Calculated properties

| formula | space group | system | experimental value | method | remark | highest zone-center phonon frequency [cm-1] |
|---|---|---|---|---|---|---|
| magnesium potassium phosphate (KMgPO$_{4}$) | P2$_{1}$/c | - | - | DFT (PBEsol) | without LO-TO splitting | 1123 |
| TiNi6Pb | P4/mmm | - | - | hybrid DFT (HSE06) | without LO-TO splitting | 280 |
| FeNi$_{4}$In$_{5}$ | P4/mmm | - | - | MACE-MPA-0 (machine-learned potential) | without LO-TO splitting | 170 |
| C$_{4}$H$_{8}$N$_{2}$Te$_{4}$ | C2/m | - | - | rVV10 | without LO-TO splitting | 3110 |
| VMnIrCo | Pmmm | - | - | DFT (PBEsol) | without LO-TO splitting | 262 |
| Mo$_{3}$Pd | Pm$\bar{3}$n | - | - | hybrid DFT (HSE06) | without LO-TO splitting | 221 |
| KTl3I4 | Cmmm | - | - | DFT (PBEsol) | without LO-TO splitting | 111 |
| Ba$_{2}$ZnO$_{2}$Cl$_{2}$ | C2/m | - | - | SevenNet-l3i5 (machine-learned potential) | without LO-TO splitting | 706 |
| CoPdSi4 | P4/mmm | - | - | DFT (PBEsol) | without LO-TO splitting | 396 |
| WNi$_{8}$ | I4/mmm | - | - | MEAM (force field) | without LO-TO splitting | 299 |
| Na$_{2}$Ge$_{4}$O$_{9}$ | Pca2$_{1}$ | - | - | SevenNet-0 (machine-learned potential) | without LO-TO splitting | 823 |
| AgRuNi2C | P4/mmm | - | - | hybrid DFT (HSE06) | without LO-TO splitting | 522 |
| HfIr7 | Fm-3m | - | - | PET-OMat-S (machine-learned potential) | without LO-TO splitting | 196 |
| Os2Al3Ga | C2 | - | - | DFT (PBEsol) | without LO-TO splitting | 461 |
| LaHgPb | P6$_{3}$mc | - | - | DFT (PBEsol) | without LO-TO splitting | 131 |
| Ni4Pd3In3 | P2/m | - | - | MACE-MPA-0 (machine-learned potential) | without LO-TO splitting | 220 |
| TiReAs$_{2}$ | Pmc2$_{1}$ | - | - | PET-OMat-S (machine-learned potential) | without LO-TO splitting | 325 |
| GaAl$_{4}$AsSb$_{4}$ | Cm | - | - | MACE-MPA-0 (machine-learned potential) | without LO-TO splitting | 305 |
| LiTlO | Pmmn | - | - | hybrid DFT (HSE06) | without LO-TO splitting | 579 |
| Sr2AsF | R-3m | - | - | HISS | without LO-TO splitting | 195 |
| Cu$_{2}$AlBSe$_{4}$ | Ama2 | - | - | PET-OMat-S (machine-learned potential) | without LO-TO splitting | 629 |
| Ga$_{3}$AlAs$_{3}$Sb | R3m | - | - | PET-OMat-S+D3(BJ) (machine-learned potential) | without LO-TO splitting | 342 |
| paraelectric thiourea (thiocarbamide) | - | at 1.5 GPa | CH4N2S (Pnma) at ambient pressure: highest zone-centre phonon = 3377 cm⁻¹ (powder, FTIR transmission) | HSE06+D3 | without LO-TO splitting | 3600 |
| AlB$_{4}$N$_{5}$ | I$\bar{4}$ | - | - | PET-MAD-S 1.6 (machine-learned potential) | without LO-TO splitting | 1050 |